Within r2SCAN meta-GGA, ordered Hg$_{0.2}$Zn$_{0.8}$Se$_{0.4}$Te$_{0.6}$ (Cm) is found to have a lattice constant a of 7.373 Å, a b lattice parameter of 4.257 Å and a c lattice constant of 17.68 Å.
Within r2SCAN meta-GGA, Cu$_3$Ga$_3$Se$_2$Te$_4$ (C2) is found to have a lattice constant a of 35.56 Å, a b lattice parameter of 5.906 Å, a c lattice constant of 5.890 Å and a ∠(a, c) of the conventional cell of 99.28 °.
A germanium-for-selenium substitution in stannite-type Cu$_2$ZnSnSe$_4$ (25% Ge) was studied in r2SCAN meta-GGA, where its lattice constant a equals 5.606 Å, its c lattice constant equals 11.73 Å, its avg. dopant–NN distance (4 neighbors) equals 2.469 Å and its volumetric strain based on volume per atom equals -0.653 %.
Within HSE06 hybrid DFT, a selenium-for-bromine substitution in a sheet of CaOBr (1 in 8) is found to have a lattice constant a of 4.444 Å, a b lattice parameter of 6.338 Å, a vertical distance between the top and bottom atoms of 6.295 Å, an avg. dopant–NN distance (3 neighbors) of 2.993 Å and a ΔA$_{atom}$/A$_{atom}$ of -0.473 %.
Within HSE06 hybrid DFT, SrAg$_2$Te$_2$ (strontium silver telluride) (C2/c) is found to have a lattice constant a of 5.089 Å, a b lattice parameter of 17.87 Å, a c lattice constant of 6.995 Å, a crystal density of 5.844 g/cm³, an average nearest-neighbor distance of 2.866 Å and a ∠(a, c) of the conventional cell of 93.58 °.
the Ru-Co compound Ru$_7$Co (P$\bar{6}$m2) was studied in DFT (PBEsol), where its lattice constant a equals 2.678 Å, its c lattice constant equals 16.75 Å, its crystal density equals 12.24 g/cm³, its average nearest-neighbor distance equals 2.590 Å and its minimum nearest-neighbour distance equals 2.533 Å.
Within r2SCAN meta-GGA, Ba2IrO4 (I4/mmm) is found to have a lattice constant a of 4.025 Å, a c lattice constant of 13.34 Å, a crystal density of 8.154 g/cm³, an average nearest-neighbor distance of 2.216 Å and an average distance d$_{avg}$ from Ba to the 9 nearest atoms of 2.804 Å. In experiments on it, a = 4.03, c = 13.333 Å (K2NiF4-type layered perovskite, tetragonal).
A tungsten-for-tantalum substitution in Ta-Rh-Al compound TaRhAl$_2$ (P4/mmm) (1 in 8) was studied in r2SCAN meta-GGA, where its lattice constant a equals 2.919 Å, its c lattice constant equals 6.925 Å, its avg. dopant–NN distance (12 neighbors) equals 2.857 Å and its volumetric strain based on volume per atom equals -0.566 %.
An iridium-for-nickel substitution in wolframite-type NiMoO$_4$ (P2/c) (1 in 4) was studied in r2SCAN meta-GGA (remark: not the ground state), where its lattice constant a equals 4.553 Å, its b lattice parameter equals 5.661 Å, its c lattice constant equals 4.919 Å, its avg. dopant–NN distance (6 neighbors) equals 2.018 Å and its volumetric strain based on volume per atom equals 0.738 %.
the Mg-Ti compound MgTi$_5$ (P$\bar{6}$m2) was studied in r2SCAN meta-GGA, where its lattice constant a equals 2.955 Å and its c lattice constant equals 14.29 Å.
Within r2SCAN meta-GGA, the Sc-Mo compound ScMo$_5$ (Cmmm) is found to have a lattice constant a of 4.460 Å, a b lattice parameter of 9.673 Å and a c lattice constant of 4.507 Å.
Within r2SCAN meta-GGA, a cadmium-for-niobium substitution in monoclinic AlNbO$_4$ (16.7% Cd) is found to have a lattice constant a of 12.19 Å, a b lattice parameter of 3.783 Å, a c lattice constant of 6.554 Å, an avg. dopant–NN distance (6 neighbors) of 2.208 Å and a volumetric strain based on volume per atom of 2.052 %.
Within r2SCAN meta-GGA, ordered Nb$_3$In$_{0.25}$Al$_{0.75}$ (Pmmm) is found to have a lattice constant a of 5.203 Å, a b lattice parameter of 5.236 Å and a c lattice constant of 10.39 Å.
V substituting for Ti (site 2 of 5) in HfTi5N4O6 (Cm) (1 in 15) was studied in HSE06 hybrid DFT, where its lattice constant a equals 9.921 Å, its b lattice parameter equals 3.853 Å, its c lattice constant equals 9.846 Å, its avg. dopant–NN distance (6 neighbors) equals 2.004 Å and its volumetric strain based on volume per atom equals -0.039 %.
FeCoPt2 (Cm) was studied in DFT (PBEsol), where its lattice constant a equals 8.850 Å, its b lattice parameter equals 2.680 Å, its c lattice constant equals 4.563 Å, its crystal density equals 15.89 g/cm³, its average nearest-neighbor distance equals 2.565 Å and its ∠(a, c) of the conventional cell equals 102.7 °.
A selenium-for-bromine substitution (next to 1 Fe) in Cs$_3$FeBr$_5$ (cesium iron bromide) (I4/mcm) (1 in 20) was studied in HSE06 hybrid DFT, where its lattice constant a equals 9.847 Å, its c lattice constant equals 15.34 Å, its ⟨d$_{NN}$⟩ at the dopant site equals 2.234 Å and its volumetric strain based on volume per atom equals -0.071 %.
Ta$_2$WN$_3$ (tantalum tungsten nitride) (P3) was studied in r2SCAN meta-GGA, where its lattice constant a equals 5.168 Å and its c lattice constant equals 2.903 Å.
BaAg$_2$GaGe (barium silver gallium germanide) (P4/nmm) was studied in r2SCAN meta-GGA, where its lattice constant a equals 4.602 Å and its c lattice constant equals 10.94 Å.
A tungsten-for-molybdenum substitution in TiVMo$_2$O$_{10}$ (titanium vanadium molybdenum oxide) (P4) (1 in 4) was studied in r2SCAN meta-GGA, where its lattice constant a equals 6.726 Å, its c lattice constant equals 4.075 Å, its avg. dopant–NN distance (4 neighbors) equals 1.783 Å and its volumetric strain based on volume per atom equals 0.523 %.
Within r2SCAN meta-GGA, In substituting for Co in B20 CoSi (P213) (1 in 16) is found to have a lattice constant a of 4.446 Å, an avg. dopant–NN distance (13 neighbors) of 2.648 Å and a volumetric strain based on volume per atom of 4.400 %.
Within r2SCAN meta-GGA, the Ta-Co-Al compound TaCoAl$_2$ (P4/mmm) is found to have a lattice constant a of 2.841 Å and a c lattice constant of 6.850 Å.
A sodium-for-potassium substitution in a sheet of KOsOBr$_4$ (1 in 4) was studied in r2SCAN meta-GGA, where its lattice constant a equals 3.683 Å, its b lattice parameter equals 7.667 Å, its vertical distance between the top and bottom atoms equals 3.602 Å, its avg. dopant–NN distance (16 neighbors) equals 3.614 Å and its ΔA$_{atom}$/A$_{atom}$ equals -1.710 %.
Cd3ZnS3Se (Cm) was studied in HSE06 hybrid DFT, where its lattice constant a equals 15.30 Å, its b lattice parameter equals 4.112 Å, its c lattice constant equals 7.150 Å, its crystal density equals 4.822 g/cm³, its average nearest-neighbor distance equals 2.469 Å and its ∠(a, c) of the conventional cell equals 117.8 °.
Within r2SCAN+D3(BJ), ordered WSe$_{1.5}$Te$_{0.5}$ (P2/m) is found to have a lattice constant a of 5.800 Å, a b lattice parameter of 3.356 Å and a c lattice constant of 13.43 Å.
Within r2SCAN meta-GGA, a chlorine-for-sulfur substitution (site 1 of 3) in Zn$_6$S$_3$SeTe$_2$ (P1) (1 in 6) is found to have a lattice constant a of 4.094 Å, a b lattice parameter of 7.035 Å, a c lattice constant of 10.64 Å, an avg. dopant–NN distance (4 neighbors) of 2.659 Å and a volumetric strain based on volume per atom of 2.863 %.
Within r2SCAN meta-GGA, Hf4Ti2Al3C3 (C2/c) is found to have a lattice constant a of 9.601 Å, a b lattice parameter of 5.546 Å, a c lattice constant of 14.42 Å and a ∠(a, c) of the conventional cell of 102.8 °.
A thallium-for-gallium substitution (5-fold site) in Sr-In-Ga compound SrIn$_4$Ga$_3$ (P4/mmm) (1 in 12) was studied in r2SCAN meta-GGA, where its lattice constant a equals 4.980 Å, its c lattice constant equals 8.219 Å, its ⟨d$_{NN}$⟩ at the dopant site equals 2.644 Å and its volumetric strain based on volume per atom equals 1.715 %.
Within DFT (PBEsol), LuPdAs (lutetium palladium arsenide) (P31m) is found to have a lattice constant a of 6.907 Å and a c lattice constant of 3.887 Å.
A tin-for-bismuth substitution in Pd$_2$BiO$_4$ (palladium bismuth oxide) (P$\bar{1}$) (1 in 4) was studied in r2SCAN meta-GGA, where its lattice constant a equals 5.644 Å, its b lattice parameter equals 6.061 Å, its c lattice constant equals 6.442 Å, its avg. dopant–NN distance (7 neighbors) equals 2.449 Å and its volumetric strain based on volume per atom equals -1.355 %.
Within r2SCAN meta-GGA, a lithium substitutional in Ge (1 in 32) is found to have a lattice constant a of 5.683 Å, an avg. dopant–NN distance (4 neighbors) of 2.462 Å and a volumetric strain based on volume per atom of 0.433 %.
Within r2SCAN meta-GGA, ordered ZnS$_{0.25}$Se$_{0.75}$ (I$\bar{4}$2m) is found to have a lattice constant a of 5.599 Å and a c lattice constant of 11.17 Å.
Within r2SCAN meta-GGA, a gallium-for-arsenic substitution (site 1 of 3) in La$_2$RhCo$_3$As$_4$ (lanthanum rhodium cobalt arsenide) (C222) (1 in 12) is found to have a lattice constant a of 5.980 Å, a b lattice parameter of 6.001 Å, a c lattice constant of 9.556 Å, an avg. dopant–NN distance (4 neighbors) of 2.427 Å and a volumetric strain based on volume per atom of -0.004 %.